Calculated properties

formula & space group & system & measured & functional & result \\
\hline
MoAl$_{5}$ & R$\bar{3}$c & silicon incorporated on the aluminum sublattice (next to 9 Al and 3 Mo), 1 in 40 & - & DFT-PBEsol & near-Fermi-level density of states (DOS, window half-width ≈ 0.4 eV) 0.286 states/eV per atom \\
zircon-type neodymium chromate(V) & - & - & ordered moment 0.66 μB (for Cr, 2 K, powder neutron diffraction) & SOGGA & near-Fermi-level density of states (DOS, window half-width ≈ 0.4 eV) 1.269 states/eV per atom; spin polarisation in the vicinity of the Fermi level 98.02 %; maximum site-projected spin moment 2.876 μB \\
Te$_{2}$As$_{2}$Se & R$\bar{3}$m & - & - & PBEsol+D3(BJ) & average volume per atom 25.1 A^3/atom \\
YAuCuSi$_{2}$(100) surface & I$\bar{4}$m2 & 10.1 Å film & - & hybrid DFT (HSE06) & near-Fermi-level density of states (DOS, window half-width ≈ 0.2 eV) 0.276 states/eV per atom \\